DFT results

With GGA-PBEsol, we obtain for MgHgS2 (space group R-3m) a volume of 23.8 Å³ per atom.
With r2SCAN+D3(BJ)-ATM, we obtain for In3Zr (space group I4/mmm, No. 139) (+2.4% equibiaxial strain in (001)) a density of states within about 0.2 eV of the Fermi level of 0.388 states/eV per atom, a mean Fermi velocity of 6.030 10⁵ m/s, an energy relative to the unstrained cell of 14.87 meV/atom and a mean in-plane stress, positive in tension of 4.143 GPa.
With r²SCAN, we obtain for FeS (space group P63/mmc, No. 194) a formation energy of -0.14 eV per atom. In the lab, FeS (α, P-62c) shows a formation enthalpy of -95.06 kJ/mol (298.15 K).
Calculations on half-Heusler ScAuSn (space group F-43m) (at 2 GPa) with WC (remark: doubtful: the gap is so narrow that the bands may be crossed or inverted) yield a computed band gap of 0.12 eV.
With PET-OMat-S (machine-learned potential), we obtain for O2Si (space group I4/m, No. 87) a mean lattice thermal conductivity at 300 K of 39.35 W/(m K), a lattice thermal conductivity across the c axis at 300 K of 26.32 W/(m K), a lattice thermal conductivity along the c axis at 300 K of 65.43 W/(m K) and a mean lattice thermal conductivity at 300 K with a single isotope of each element of 39.70 W/(m K). As measured, O2Si (amorphous, vitreous silica) has a thermal conductivity of 1.4 W/(m K) (298 K). As measured, O2Si (quartz, P3121) has a thermal conductivity of 11.6 W/(m K) (single crystal, along c, 273 K). As measured, O2Si (α-quartz, P3121) has a thermal conductivity of 6.8 W/(m K) (single crystal, in the basal plane, 273 K).
Calculations on GaInN2 (space group P3m1, No. 156) (uniaxial strain ε = -3% along [0001]) with HSE yield a computed band gap of 1.64 eV. In the lab, In0.5Ga0.5N (alloy, wurtzite, P63mc) shows a band gap of 1.75 eV (film, 295 K, optical absorption).
With GGA-PBEsol, we obtain for K2LiNaSe4Zn2 (space group C222, No. 21) (with the lattice vectors of K2NaLiZn2Te4) a lowest optical phonon at the zone centre (negative if imaginary) of -29.24 cm⁻¹.
With r²SCAN, we obtain for Mg2PbPtSr (space group I4mm, No. 107) a formation energy of -0.61 eV per atom.
Calculations on AgMg4Rh (space group P4/mmm, No. 123) with N12 yield a lowest optical phonon at the zone centre (negative if imaginary) of 77.67 cm⁻¹.
With HSE12s, we obtain for Se3SnTl (space group P-31m, No. 162) a computed band gap of 0.00 eV.
With HSE, we obtain for Cd3Pd (space group I4/mmm, No. 139) a density of states within about 0.2 eV of the Fermi level of 0.251 states/eV per atom and a mean Fermi velocity of 12.28 10⁵ m/s.
Calculations on GaHf2Si3 (space group R-3m, No. 166) (with the lattice vectors of Hf2GaAl3) with v2-sregTM yield a density of states within about 0.2 eV of the Fermi level of 0.578 states/eV per atom.
Calculations on LaLuN2 (space group R-3m, No. 166) with SevenNet-l3i5 (machine-learned potential) yield a volume of 15.9 Å³ per atom.
Calculations on BaInSnZn (space group R3m, No. 160) with GGA-PBEsol yield an elastic constant C13 of 27.47 GPa, an elastic constant C33 of 46.18 GPa, an elastic constant C44 of 27.31 GPa, a Drude plasma energy (mean over directions) of 3.643 eV, a Drude plasma energy (in the basal plane) of 3.859 eV and a Drude plasma energy (along c) of 3.168 eV.
With SOGGA, we obtain for H5IrSr2 (space group I4mm, No. 107) a shear modulus (Hill average) of 29.61 GPa, a Young's modulus (Hill average) of 73.32 GPa, an elastic constant C11 of 78.82 GPa, an elastic constant C12 of 33.93 GPa and an elastic constant C13 of 25.02 GPa.
Calculations on VCdBr4 (space group C2/m) with LDA (remark: doubtful: it includes the strain energy of another functional's geometry) yield a formation energy of -1.03 eV per atom.
With r²SCAN, we obtain for BeCd2S3 (space group I-4m2, No. 119) a bulk modulus of 70 GPa.
With GGA-PBEsol, we obtain for Au4Cu2Ga (space group I4/mmm, No. 139) a bulk modulus of 131 GPa.
With r²SCAN, we obtain for Mg2N2Ni (space group C2/m, No. 12) a density of states within about 0.2 eV of the Fermi level of 0.133 states/eV per atom.
Calculations on GeO16Sn3Zn8 (space group Cm, No. 8) with MACE-MPA-0 (machine-learned potential) yield a transverse speed of sound in a polycrystal of 2.723 km/s and an elastic Debye temperature of 399.8 K.
With r²SCAN, we obtain for AuLaOSe (space group P4/nmm, No. 129) a volume of 19.9 Å³ per atom.
With PET-OMat-S (machine-learned potential), we obtain for Ti2CoPtNi2Zn2 (space group C222) a bulk modulus of 172 GPa.
Calculations on Hf4Mg3Zr2 (space group P-1, No. 2) (P = 2 GPa) with GGA-PBEsol yield a lowest optical phonon at the zone centre (negative if imaginary) of 79.49 cm⁻¹.
With PET-OMat-S (machine-learned potential), we obtain for ZnCd4S2Se3 (space group Imm2) a lowest optical phonon at the zone centre (negative if imaginary) of 36.35 cm⁻¹.
Calculations on RuRh2Pt (space group I-4m2) with SevenNet-l3i5 (machine-learned potential) yield a volume of 14.6 Å³ per atom.
Calculations on Mo5W3 (space group Fmmm, No. 69) with r2SCAN+SOC yield a density of states within about 0.2 eV of the Fermi level of 0.505 states/eV per atom.
With LDA, we obtain for Ca2SSe2Sr (space group Immm, No. 71) (-1.2% equibiaxial strain in (001)) (remark: without LO-TO splitting) a highest zone-center phonon frequency of 255 cm⁻¹.
With PBE0-1/3+SOC, we obtain for Bi2BrO4Sc (space group P4/mmm, No. 123) a computed band gap of 3.56 eV.
With r2SCAN+D3(BJ)+SOC, we obtain for SiSn (space group P63mc, No. 186) (-1.5% equibiaxial strain in (0001)) an energy relative to the unstrained cell of 6.086 meV/atom and a mean in-plane stress, positive in tension of -2.480 GPa.
With r²SCAN, we obtain for CuGaPt2 (space group Cmmm, No. 65) a lowest optical phonon at the zone centre (negative if imaginary) of -28.64 cm⁻¹.
Calculations on STiY (space group P4/nmm, No. 129) with r²SCAN yield a net magnetic moment of 0.28 μB per atom.
With HSE, we obtain for RhSnZn (space group F-43m, No. 216) a volume of 18.7 Å³ per atom.